Calculated properties

1. tetragonal IrSn<sub>4</sub> [P4/nbm]: TASK calculated E<sub>g</sub> 0.00 eV; vs experiment: IrSn4 (I41/acd): band gap 0 eV (a metal, no gap)
2. monoclinic FeIr<sub>2</sub>Ni<sub>8</sub>(110) surface [C2/m], film thickness 10.3 Å: DFT-HSE06 calculated E<sub>g</sub> 0.00 eV
3. (100) BaCuCrAs₂ surface [I4̄m2, No. 119], 6.1 Å slab: HISS calculated E<sub>g</sub> 0.00 eV
4. Sc2NiIn [P4/mmm], (110) surface, 6.7 Å film: DFT-HSE06 calculated E<sub>g</sub> 0.00 eV
5. rhombohedral Mg<sub>4</sub>AuZn<sub>3</sub> [R-3m]: HSE03 calculated E<sub>g</sub> 0.00 eV
6. orthorhombic Ca<sub>2</sub>Ni<sub>4</sub>AlGa<sub>3</sub> [C222]: r2SCAN-L calculated E<sub>g</sub> 0.00 eV
7. cubic Al(001) surface [P4<sub>1</sub>32], film thickness 6.9 Å: DFT (LDA) calculated E<sub>g</sub> 0.00 eV; vs experiment: bulk Al (phase not stated): band gap 0 eV (a metal, no gap)
8. tetragonal SrMnSb<sub>2</sub>(101) surface [P4/nmm], film thickness 12.2 Å: HSEsol (remark: not the ground state) calculated E<sub>g</sub> 0.00 eV
9. rhombohedral TiVWFe<sub>9</sub> [R3m]: DFT-r2SCAN (remark: doubtful) calculated E<sub>g</sub> 0.00 eV
10. monoclinic PdAu<sub>2</sub>Cu<sub>2</sub>Zn<sub>2</sub>(001) surface [C2/m], film thickness 12.5 Å: DFT-HSE06 calculated E<sub>g</sub> 0.00 eV
11. orthorhombic NbCoB<sub>2</sub>(010) surface [Pnma], film thickness 6.3 Å: r2SCAN+rVV10 calculated E<sub>g</sub> 0.00 eV
12. Sr<sub>3</sub>PdCu, (010) thin film, thickness: approx. 8 Å, indexing: ordered cell: DFT-r2SCAN calculated E<sub>g</sub> 0.00 eV
13. monoclinic Au<sub>2</sub>HgSiSTe<sub>3</sub> [Cm]: DFT-r2SCAN calculated E<sub>g</sub> 0.54 eV
14. tetragonal UNI [P4/nmm]: DFT-r2SCAN (remark: doubtful) calculated E<sub>g</sub> 0.00 eV
15. hexagonal Y<sub>3</sub>AuAl<sub>3</sub>Si<sub>2</sub> [P-62m]: DFT-HSE06 calculated E<sub>g</sub> 0.00 eV
16. DyFe₄Si₂ [P4₂/mnm, No. 136]: PBEsol+DMFT (remark: 4f levels left out) calculated E<sub>g</sub> 0.00 eV
17. orthorhombic Cd<sub>3</sub>S<sub>2</sub>Te(010) surface [Imm2], film thickness 19.3 Å: DFT (LDA) calculated E<sub>g</sub> 0.59 eV
18. monoclinic Ga<sub>5</sub>AlP<sub>4</sub>Sb<sub>2</sub> [Cm]: DFT-r2SCAN calculated E<sub>g</sub> 0.22 eV
19. monoclinic Pd<sub>2</sub>Zn<sub>3</sub>Al<sub>2</sub>(001) surface [C2/m], film thickness 12.6 Å: DFT-r2SCAN calculated E<sub>g</sub> 0.00 eV
20. trigonal Cs<sub>3</sub>RbKNaAs<sub>2</sub> [P3m1]: DFT-PBEsol (remark: doubtful: the gap is so narrow that the bands may be crossed or inverted) calculated E<sub>g</sub> 0.04 eV
21. Zr3Sn [Pm-3m]: HSE12 calculated E<sub>g</sub> 0.00 eV; vs experiment: Zr3Sn (A15, Pm-3n): band gap 0 eV (a metal, no gap)
22. tetragonal LaAu<sub>2</sub>Zn<sub>2</sub>(100) surface [I4/mmm], film thickness 8.2 Å: DFT-r2SCAN calculated E<sub>g</sub> 0.00 eV
23. Heusler TiPd2Al [Fm-3m], (110) surface, 15.3 Å film: DFT-HSE06 calculated E<sub>g</sub> 0.00 eV
24. La3RuIn [P63/mmc]: DFT-HSE06 calculated E<sub>g</sub> 0.00 eV
25. monoclinic TiZr<sub>2</sub>N [C2/m]: DFT-r2SCAN calculated E<sub>g</sub> 0.00 eV
26. trigonal SrSiV<sub>2</sub>O<sub>8</sub>(10-10) surface [P-3], film thickness 4.6 Å: BEEF-vdW calculated E<sub>g</sub> 2.08 eV
27. Fe2Pd6Au [Fmmm], (010) surface, 11.4 Å film: DFT-HSE06 calculated E<sub>g</sub> 0.00 eV
28. rhombohedral Zr<sub>2</sub>S<sub>3</sub>(11-20) surface [R-3], film thickness 9.2 Å: HISS calculated E<sub>g</sub> 0.00 eV
29. monoclinic Hf<sub>2</sub>TiMoSi<sub>2</sub>(010) surface [P2<sub>1</sub>/m], film thickness 10.5 Å: DFT-HSE06 calculated E<sub>g</sub> 0.00 eV
30. tetragonal Ta<sub>2</sub>MoMn(110) surface [P4/mmm], film thickness 4.4 Å: HSEsol calculated E<sub>g</sub> 0.00 eV
31. orthorhombic CrAs<sub>2</sub>(010) surface [Cmc2<sub>1</sub>], film thickness 5.7 Å: rSCAN calculated E<sub>g</sub> 0.00 eV
32. trigonal Cd<sub>3</sub>HgTe<sub>4</sub>(11-20) surface [P3m1], film thickness 4.6 Å: DFT-r2SCAN calculated E<sub>g</sub> 2.40 eV; vs experiment: Cd0.75Hg0.25Te (alloy, F-43m): optical gap 1.03 eV (film, electrodeposited, annealed at 300 C, optical absorption)